Calculated properties

[PBEsol] Co2O6SrZr [No. 123], at 6 GPa: mean atomic volume = 9.8 Å³/atom
[PBE] As2GeS2Te2 [No. 44]: mean atomic volume = 27.4 Å³/atom
[WC] GaSn [No. 186]: mean atomic volume = 27.7 Å³/atom
[PET-MAD-S 1.6 (machine-learned potential)] Hf3ZrO8 [P-42m], +2% uniaxial strain along [001]: mean atomic volume = 11.3 Å³/atom
[PBEsol] rock salt germanium(II) sulfide [No. 225]: mean atomic volume = 19.0 Å³/atom [lab value: GeS (Pnma): volume = 20.54 Å³/atom (diffraction)]
[PBEsol] Sn3GeO8 [Immm], +1% biaxial strain in the (100) plane: mean atomic volume = 11.7 Å³/atom
[revTPSS] AgCl6Cs2Y [No. 225]: mean atomic volume = 31.1 Å³/atom
[PBE] C5VW4 [No. 187]: mean atomic volume = 10.2 Å³/atom